DFT results

Compound	Space group	Case	Functional	Remark	Minimum direct G0W0 band gap (r2SCAN starting point) [eV]	Minimum direct gap minus fundamental gap from G0W0 on top of r2SCAN [eV]	measured
alpha-lanthanum sulfide	-	start: r²SCAN	G0W0@r²SCAN	-	2.06	0.00	La2S3 (γ, Th3P4-defect structure, I-43d): optical gap = 2.8 eV
tetragonal cadmium silicon phosphide (CdSiP2)	I-42d, tetragonal	start: r²SCAN	G0W0@r²SCAN	-	2.12	0.00	smallest direct gap = 2.75 eV (chalcopyrite, 300 K, electroreflectance)
α-gallium oxyhydroxide	Pnma, orthorhombic	start: r²SCAN	G0W0@r²SCAN	-	6.36	0.03	GaO(OH) (Pnma): band gap = 4.9 eV (nanostructure, UV-vis absorption)
orthorhombic NaPr(CO3)2	Pmc2_1, orthorhombic	start: r²SCAN	G0W0@r²SCAN	4f levels left out	8.30	0.14	-
rhombohedral CdGaSbTe	R3m, rhombohedral	start: r²SCAN	G0W0@r²SCAN	-	0.61	0.00	-
eulytine (bismuth orthosilicate)	-	start: r²SCAN	G0W0@r²SCAN	-	6.23	0.08	optical gap = 4.35 eV (single crystal, transmission cut-off wavelength)
TiGeO4	Cmmm	start: r²SCAN	G0W0@r²SCAN	-	3.19	0.00	-
hexagonal Ca3Co(CN)3	P6_3/m, hexagonal	start: r²SCAN	G0W0@r²SCAN	-	2.42	0.35	-
monoclinic Zn2HfO4	C2/m, monoclinic	start: r²SCAN	G0W0@r²SCAN	-	5.12	0.00	-
tetragonal ordered Ga0.75Al0.25P	I-42m, tetragonal	start: r²SCAN	G0W0@r²SCAN	-	2.51	0.04	-
orthorhombic indium monosulfide (InS)	Pnnm, orthorhombic	start: r²SCAN	G0W0@r²SCAN	-	2.81	0.10	smallest direct gap = 2.58 eV (orthorhombic, single crystal, 10 K, optical absorption)
tetragonal Al2GeSe	I-42d, tetragonal	start: r²SCAN	G0W0@r²SCAN	-	2.30	0.19	-
rhombohedral Cd2In2S5	R3m, rhombohedral	start: r²SCAN	G0W0@r²SCAN	-	1.44	0.00	-
tetragonal Zn2GeSe4	I-42m, tetragonal	start: r²SCAN	G0W0@r²SCAN	-	2.86	0.00	-
trigonal InSiTe3	P-31m, trigonal	start: r²SCAN	G0W0@r²SCAN	-	1.34	0.27	-
CaPdO2	C2/m	-	G0W0@r²SCAN	-	3.51	0.76	-
orthorhombic germanium monosulfide	Pnma, orthorhombic	start: r²SCAN	G0W0@r²SCAN	-	1.84	0.18	smallest direct gap = 1.6 eV (single crystal, room-temperature absorption)
orthorhombic BaMg2O3	Immm, orthorhombic	start: r²SCAN	G0W0@r²SCAN	-	5.85	0.22	-
monoclinic YInS3	P2_1/m, monoclinic	start: r²SCAN	G0W0@r²SCAN	-	3.56	0.05	-
rhombohedral Ag3NSeO3	R3c, rhombohedral	start: r²SCAN	G0W0@r²SCAN	-	2.25	0.15	-
β′-molybdenum trioxide	-	start: r²SCAN	G0W0@r²SCAN	-	3.08	0.00	MoO3 (orthorhombic alpha-MoO3, Pnma): smallest direct gap = 3.2 eV (nanostructure, diffuse reflectance spectroscopy)
orthorhombic Pb2TiO4	Pnma, orthorhombic	start: r²SCAN	G0W0@r²SCAN	-	4.41	0.48	-
ZrO2	P42/nmc	start: r²SCAN	G0W0@r²SCAN	-	6.15	0.09	ZrO2 (tetragonal, P42/nmc): smallest direct gap = 5.87 eV (film, nanostructure, 5 nm layers in Al2O3 nanolaminate, Al2O3 absorption subtracted, optical transmission and reflection)
orthorhombic Sr2CaPd3O6	Fmmm, orthorhombic	-	G0W0@r²SCAN	-	2.97	0.12	-